- TiIr2Cu (space group I4/mmm): PET-OMat-S (machine-learned potential) volume 14.1 Å³ per atom
- PdNi<sub>2</sub>S<sub>4</sub> (space group Cmmm, No. 65), at 12 GPa: r²SCAN volume 14.0 Å³ per atom
- Al<sub>7</sub>NP<sub>6</sub> (space group I-4m2, No. 119): PBEsol volume 18.6 Å³ per atom
- Ag<sub>5</sub>Sr (space group F-43m, No. 216), at 1.5 GPa: HISS volume 21.1 Å³ per atom [experiment: Ag5Sr (P6/mmm) at ambient pressure: volume = 21.29 Å³/atom (diffraction)]
- OsB (space group I41md): LDA volume 10.2 Å³ per atom
- W<sub>2</sub>TaN<sub>3</sub> (space group R32, No. 155): PET-OMat-S (machine-learned potential) volume 10.6 Å³ per atom
- Ta<sub>5</sub>Sc (space group P-62m, No. 189): vdW-DF volume 19.6 Å³ per atom
- InAu<sub>3</sub> (space group Pm-3m, No. 221): SG4 volume 17.8 Å³ per atom [experiment: InAu3 (Pmmn): volume = 17.98 Å³/atom (diffraction)]